Computed values

compound; symmetry; system; theory; remark; result; experiment
IrNiSi₂ (010) surface; No. 26; t_film = 17.9 Å; PBE; -; "average distance from each atom to its closest neighbor 2.334 Å; height difference between the highest and lowest nuclei in the film 16.80 Å; smallest interatomic separation 2.312 Å"; -
ZrOS; No. 156; freestanding sheet, 3 ML; rev-vdW-DF2; -; cleavage energy 0.7 J/m^2; -
FeCoN (100) surface; No. 31; t_film = 7.0 Å; PBE; -; "average distance from each atom to its closest neighbor 1.855 Å; height difference between the highest and lowest nuclei in the film 5.666 Å; smallest interatomic separation 1.787 Å"; -
ordered Ge₀.₅Si₀.₅O₂; No. 20; indium on the germanium site, 1 out of 4; PBEsol; doubtful; calculated widest DOS gap near the Fermi level EF 3.907 eV; -
TiSi3C4; P-43m; -; PBEsol; -; "polycrystalline longitudinal sound velocity 10.13 km s⁻¹; transverse sound velocity vt of the polycrystalline aggregate 5.660 km s⁻¹; Debye temperature from elastic constants 843.9 K"; -
antifluorite Be₂C; -; phosphorus on the carbon site, 1 out of 8; mBJ; -; "calculated widest DOS gap near the Fermi level EF 1.036 eV; calculated HOMO-LUMO energy gap ΔEHL 0.000 eV"; -
bütschliite K₂CaC₂O₆; -; neutral carbon vacancy defect, supercell size: 33 atoms; PBE; -; "calculated widest DOS gap near the Fermi level EF 3.313 eV; calculated HOMO-LUMO energy gap ΔEHL 0.045 eV"; -
gray selenium (Se); -; -; PBE+D3(BJ); -; volume 24 Å3/atom; volume 27.10 Å³/atom (diffraction)